Calculated properties

Co3NiSi2 (space group Pmn2_1) was studied in SOGGA, where its electronic density of states near the Fermi level (within about 0.4 eV) equals 0.834 states/eV per atom, its spin polarization near EF equals -19.81 % and its largest local magnetic moment (spin contribution) equals 0.563 μB. Within BEEF-vdW, LTO La2NiO4 is found to have an electronic density of states near the Fermi level (within about 0.4 eV) of 0.257 states/eV per atom, a spin polarization near EF of -46.14 % and a largest local magnetic moment (spin contribution) of 0.460 μB. In the lab, it shows an ordered moment of 1.7 μB (for Ni, roughly, by neutron diffraction). Ag on the Ni site (AgNi) in L21 MgNi2Sb (1 in 16) was studied in DFT-PBEsol, where its electronic density of states near the Fermi level (within about 0.4 eV) equals 0.448 states/eV per atom. TiTe2 (titanium(IV) telluride) (space group P6_3mc) was studied in r2SCAN+D3(BJ), where its electronic density of states near the Fermi level (within about 0.4 eV) equals 0.434 states/eV per atom.